First-principles data

When Bi2ZnB2O7 in Pba2 (on the r2SCAN structure) is calculated with G0W0 from HSE06, the calculated band gap is 4.70 eV. Experimentally, Bi2ZnB2O7 (phase not stated) has a band gap of 3.03 eV.

We ran MS2 on cubic BaZrO3 and found that its volume is 14.8 Å³/atom. In the lab, BaZrO3 (Pm-3m) shows a volume of 14.73 Å³/atom (diffraction).

We ran r2SCAN0 on EuIrGe3 in I4mm and found that its isotropic shear modulus is 49.4 GPa, its isotropic Young's modulus is 128 GPa, its isotropic Poisson's ratio is 0.295, its elastic constant C11 is 182 GPa, its elastic constant C12 is 47.9 GPa and its elastic constant C13 is 74.1 GPa.

We ran HSE06 on Ni3(BO3)2 in Pnnm (r2SCAN+rVV10 optimized structure) (remark: on the structure from r²SCAN+rVV10, of the electrons alone, at long wavelengths) and found that its refractive index is 1.90 and its birefringence is 0.0573.